Calculated properties

Compound & Symmetry & Case & Functional & Result & lab value \\
\hline
Mg2Cd3ZnSe6 & C222 & - & r2SCAN & min. optical phonon freq. at Γ (imag. as negative) 47.84 1/cm; direction-averaged lattice contribution to the thermal conductivity at room temperature 5.913 W/(m·K); isotopically pure lattice thermal conductivity κ_pure at room temperature, averaged over x, y and z 6.061 W/(m·K) & - \\
B5PAs3Sb & R3m & - & PET-OMat-S+D3(BJ) (machine-learned potential) & min. optical phonon freq. at Γ (imag. as negative) 82.54 1/cm & - \\
WVRh6 & P-6m2, No. 187 & - & MACE-MPA-0 (machine-learned potential) & min. optical phonon freq. at Γ (imag. as negative) 104.4 1/cm & - \\
NiCu4 & I4/m, No. 87 & - & r2SCAN & min. optical phonon freq. at Γ (imag. as negative) 168.2 1/cm & - \\
NaLiAg2HfS4 & P-42m, No. 111 & -1% (001) biaxial strain & PBEsol & min. optical phonon freq. at Γ (imag. as negative) 41.41 1/cm; relative permittivity ε_r (electronic contribution, averaged over directions) 4.585; directionally averaged long-wavelength refractive index 2.141; refractive index difference n_e − n_o -0.216 & - \\
tin(II) oxide & Pmn21, No. 31 & -2% (001) biaxial strain & rVV10 & min. optical phonon freq. at Γ (imag. as negative) 94.32 1/cm & - \\
SrHfPdAs2 & I-4m2, No. 119 & - & r2SCAN & min. optical phonon freq. at Γ (imag. as negative) 61.17 1/cm & - \\
SrAuAs & P-6m2 & - & SevenNet-l3i5 (machine-learned potential) & min. optical phonon freq. at Γ (imag. as negative) 28.79 1/cm & - \\
Hf3TaC & Pm-3m, No. 221 & - & LDA+SOC & min. optical phonon freq. at Γ (imag. as negative) 108.0 1/cm & - \\
ordered CdS0.25Se0.75 & Pmn21, No. 31 & at a pressure of 3 GPa & PET-OMAD-S (machine-learned potential) & min. optical phonon freq. at Γ (imag. as negative) 24.42 1/cm & - \\
MnFeTe2 & P-4m2, No. 115 & - & BEEF-vdW & min. optical phonon freq. at Γ (imag. as negative) 82.44 1/cm & - \\
ordered Cd0.75Hg0.25Se & I-42m, No. 121 & - & r2SCAN & min. optical phonon freq. at Γ (imag. as negative) 30.96 1/cm & - \\
CdBiP & I212121, No. 24 & - & PBEsol & min. optical phonon freq. at Γ (imag. as negative) 35.77 1/cm & - \\
ZrHf2B6 & P6/mmm, No. 191 & - & PET-OMat-S (machine-learned potential) & min. optical phonon freq. at Γ (imag. as negative) 173.7 1/cm & - \\
half-Heusler TaFeSb & - & +0.8% (111) biaxial strain & r2SCAN & min. optical phonon freq. at Γ (imag. as negative) 177.7 1/cm; direction-averaged lattice contribution to the thermal conductivity at room temperature 28.43 W/(m·K); κ_L (⊥ c, 300 K) 28.41 W/(m·K); c-axis lattice thermal conductivity at room temperature 28.48 W/(m·K); isotopically pure lattice thermal conductivity κ_pure at room temperature, averaged over x, y and z 28.70 W/(m·K) & unstrained TaFeSb (F-43m): thermal conductivity 8.8 W/(m K) (polycrystal, 295 K, laser flash) \\
dihafnium sulfide & P63/mmc, No. 194 & -1.5% (0001) biaxial strain & HSE06 & min. optical phonon freq. at Γ (imag. as negative) 79.90 1/cm & - \\
Sc2Se & I4/mmm, No. 139 & - & HSE06 & min. optical phonon freq. at Γ (imag. as negative) 122.1 1/cm & - \\
PdAl2F6 & Fm-3m & on the lattice of PdTl2F6 & PBEsol & min. optical phonon freq. at Γ (imag. as negative) -106.1 1/cm; refractive index difference n_e − n_o 0.000 & - \\
MgNi2Ga & P4/mmm, No. 123 & - & r2SCAN & min. optical phonon freq. at Γ (imag. as negative) 154.8 1/cm & - \\
half-Heusler TaIrGe & - & +2% (110) biaxial strain & r2SCAN & min. optical phonon freq. at Γ (imag. as negative) 168.5 1/cm; relative permittivity ε_r (electronic contribution, averaged over directions) 16.81; directionally averaged long-wavelength refractive index 4.100 & - \\
Lu2S3 & Fddd & - & PBEsol & min. optical phonon freq. at Γ (imag. as negative) 41.98 1/cm; relative permittivity ε_r (electronic contribution, averaged over directions) 6.752; directionally averaged long-wavelength refractive index 2.599 & - \\
In3GaAs3Sb & Pm & +0.75% uniaxial strain along [001] & r2SCAN & min. optical phonon freq. at Γ (imag. as negative) 36.15 1/cm & - \\
La2Cd4Zn2GaSn & C222, No. 21 & keeping the La2Au4Zn2GaSn lattice & r2SCAN & min. optical phonon freq. at Γ (imag. as negative) -33.45 1/cm & - \\
Ag2ZnPbS4 & I-4, No. 82 & -0.5% (001) biaxial strain & r2SCAN & min. optical phonon freq. at Γ (imag. as negative) 30.62 1/cm & - \\